SbGaSe2Te, freestanding sheet, bilayer, 180° twist, Se on top of Sb by PBE+D3(BJ) → unit-cell edge length a 3.926 Å, mean nearest-neighbour (NN) spacing 2.762 Å, geometric thickness (center to center of the outermost atoms) 16.14 Å, center-to-center interlayer distance 9.523 Å
PbSnMn3V3 (P-6m2, no. 187), 1/1 superlattice by PET-OMat-S (machine-learned potential) → compression modulus 103 GPa
AlAg (P4/nmm), 2 + 2 superlattice by PET-OMAD-S (machine-learned potential) → volume per atom 16.2 Å³ per atom [measured: AlAg (R-3m): volume = 17.18 Å³/atom (diffraction)]
GaSrSi (Pmma, no. 51), 1/1 superlattice by r²SCAN → electronic density of states near the Fermi level (within about 0.4 eV) 0.405 states/eV per atom
Zn2HgCdSe2Te2 (Pm, no. 6), 1/1 superlattice by PBEsol → density 6.328 g/cm³, mean nearest-neighbour (NN) spacing 2.535 Å, unit-cell edge length a 7.434 Å, b lattice parameter 4.308 Å, lattice parameter c 7.448 Å, β (conventional cell) 109.5 °
CuAu-ordered InGaP2 (P-4m2, no. 115) by MS2 → theoretical bandgap energy 1.36 eV [measured: Ga0.5In0.5P (alloy, F-43m): band gap = 1.92 eV (298 K, totally disordered alloy, near 1:1 Ga:In)]
MoWS4 (P-6m2, no. 187) by PBE0@PBE → theoretical bandgap energy 1.95 eV [measured: MoWS4 (alloy, P63/mmc): band gap = 1.4 eV (photoluminescence at ambient conditions)]
Al2SbAs (Pca21), 2 + 2 superlattice by PBE+D3(BJ) (remark: doubtful) → m_e* 0.23 m0
Co3SiGe (P-6m2, no. 187), 3/3 superlattice by PBEsol → volume per atom 12.0 Å³ per atom
NiV6Si (Pm-3, no. 200), 1/1 superlattice by MACE-MPA-0 (machine-learned potential) → volume per atom 12.6 Å³ per atom
Al2B2N2AsP (P3m1, no. 156), 2/2 superlattice by RPBE → m_e* 0.27 m0
CdI2, sheet by HSE06@PBE → E_vac − E_CBM 3.56 eV
InS, freestanding sheet, bilayer, 0° twist, S atop S by HSE06 → theoretical minimum direct energy gap 2.507 eV
Al2LiNaS4 (P3m1, no. 156), 1/1 superlattice by PBE → harmonic mean of the directional hole effective masses 1.021 m0
Zn2NiPt (Pmmm, no. 47) by PBE → formation enthalpy -0.40 eV atom⁻¹
MoWTiHfSi4 (Pmm2, no. 25), 1/1 superlattice by PET-MAD-S 1.6 (machine-learned potential) → Debye temperature (elastic) 379.6 K
CsSnClIBr (P4/mmm), 2 + 2 superlattice by r²SCAN → density 3.990 g/cm³, mean nearest-neighbour (NN) spacing 3.128 Å, unit-cell edge length a 6.095 Å, lattice parameter c 22.13 Å, mean I–neighbor distance (2 nearest neighbors) 3.048 Å, mean Br–neighbor distance (2 nearest neighbors) 3.047 Å
cubic perovskite TiBaO3 by revPBE → m_e* 0.59 m0 [measured: TiBaO3 (phase not stated): electron mass = 10 m_e (smallest effective mass, slightly oxygen-deficient)]
GaAlCdS4 (P2, no. 3), 2/2 superlattice by PBE → volume per atom 23.4 Å³ per atom
YLaCF (R-3m, no. 166), 2/2 superlattice by PET-MAD-S 1.6 (machine-learned potential) → compression modulus 73 GPa
B4AsPSb2 (R3m), 2 + 2 superlattice by PBEsol → formation enthalpy 0.18 eV atom⁻¹
AgGaO2 (P3m1) by PBEsol → formation enthalpy -0.99 eV atom⁻¹
Co2HfGe (P4/mmm, no. 123) by PBEsol → formation enthalpy -0.35 eV atom⁻¹
PtPdGeSi (Pc, no. 7), 2/2 superlattice by PBE → volume per atom 16.0 Å³ per atom
Zn2SeS (Pmn21) by PBEsol → formation enthalpy -0.74 eV atom⁻¹
CaSrH4 (P4/mmm, no. 123), 1/1 superlattice by r²SCAN+D3(BJ) → m_e* 0.53 m0
Co4WTi (F-43m, no. 216) by PBE → formation enthalpy -0.11 eV atom⁻¹
Mo6SiGe (F4_132, no. 210), 2/2 superlattice by LDA → theoretical bandgap energy 0.00 eV
ZnMg2As2 (P-4m2, no. 115) by PET-OMat-S (machine-learned potential) → volume per atom 20.1 Å³ per atom
MoTe2, sheet, two layers, parallel, Te over a hollow by rev-vdW-DF2 → theoretical minimum direct energy gap 1.059 eV
SnSi2GeO8 (P-4m2, no. 115), 2/2 superlattice by LDA → theoretical bandgap energy 3.10 eV
Cd2ZnMgO4 (P4/mmm, no. 123), 1/1 superlattice by LDA → electronic density of states near the Fermi level (within about 0.4 eV) 0.031 states/eV per atom